MgZnO2 (No. 123), +0.8% biaxial strain in the (110) plane by GW (G₀W₀@PBE) -> calculated smallest direct gap 4.455 eV [experimental value: MgZnO2 (alloy, P63mc): band gap 4.5 eV (film)]
Ga4AsN3 (P-43m) by PET-OMAD-S (machine-learned potential) -> shear modulus (Hill average) 67.50 GPa, Young's modulus (Hill average) 173.1 GPa, highest zone-centre vibration of the computed cell 522.5 cm⁻¹, energy of mixing from GaAs and GaN in the F-43m structure 272.4 meV/atom, Poisson's ratio (Hill average) 0.282, Vickers hardness (empirical estimate) 10.19 GPa
KAu2 (No. 191) by DFT-PBEsol -> resistivity from phonons at 300 K (in the basal plane) 8.423 μΩ cm, resistivity from phonons at 300 K (along c) 120.4 μΩ cm, electron-phonon coupling constant λ 0.269, electrons' mean free path at 300 K 18.20 nm
K2Mg2SbP (No. 74) by hybrid DFT (HSE06) (remark: doubtful: it includes the strain energy of another functional's geometry) -> energy of mixing from KMgSb and KMgP in the P4/nmm structure 16.44 meV/atom
AuAgIn (No. 216) by DFT-PBE -> lowest optical phonon at the zone centre (negative if imaginary) 107.0 cm⁻¹
LiInO2 (No. 141) by DFT-PBEsol -> lattice constant a 4.339 Å, lattice constant c 9.269 Å, density 5.852 g/cm³, mean distance to the nearest neighbour 2.174 Å [experimental value: a = 4.316, c = 9.347 Å (tetragonal, α-LiFeO2 type, X-ray diffraction)]
antifluorite Rb2Se (Fm-3m), at 0.5 GPa by DFT (r2SCAN) -> volume 42.0 Å³ per atom [experimental value: Rb2Se (Fm-3m) at ambient pressure: volume 42.97 Å³/atom (diffraction)]
HfSiC2 (R3m) by GW (G₀W₀@PBE) -> calculated smallest direct gap 1.683 eV
wurtzite BeSe by DFT-PBE -> calculated smallest direct gap 4.289 eV [experimental value: BeSe (zincblende, F-43m): smallest direct gap 5.5 eV (direct gap at zone centre)]
InGaBP3 (Imm2) by PET-OMat-S (machine-learned potential) -> bulk modulus 88 GPa
OsS2 (No. 58) by DFT (LDA) (remark: doubtful: the gap is so narrow that the bands may be crossed or inverted) -> calculated band gap 0.11 eV [experimental value: OsS2 (pyrite, Pa-3): optical gap 2.0 eV (polycrystal)]
cubic CdS (No. 216) by DFT-PBEsol -> density 4.831 g/cm³, mean distance to the nearest neighbour 2.527 Å, lattice constant a 5.835 Å, mean distance from the S site to its 4 nearest neighbours 2.527 Å [experimental value: density 4.82 g/cm³ (cubic), a = 5.818 Å (β (cubic))]
HfWN2 (No. 187) by DFT-PBEsol (remark: doubtful) -> resistivity at 300 K 34.8 μΩ cm
TaVC (No. 156) by DFT (r2SCAN) -> elastic Debye temperature 486.4 K
RbK3H4 (No. 221) by DFT-PBEsol -> density 1.857 g/cm³, mean distance to the nearest neighbour 2.849 Å, lattice constant a 5.697 Å, mean distance from K to its 6 nearest neighbours 2.849 Å, mean distance from Rb to its 6 nearest neighbours 2.849 Å
rock-salt LiBr (Fm-3m) by PBE0@PBE -> calculated band gap 7.06 eV [experimental value: band gap 7.6 eV (rock salt, mostly low-temperature values)]